First-principles data

We ran r2SCAN meta-GGA on corundum-type indium(III) oxide (remark: without LO-TO splitting) and found that its top optical phonon is 611 cm⁻¹. As measured, In2O3 (R-3c) has a highest zone-centre phonon of 590.3 cm⁻¹ (powder, room-temperature Raman scattering).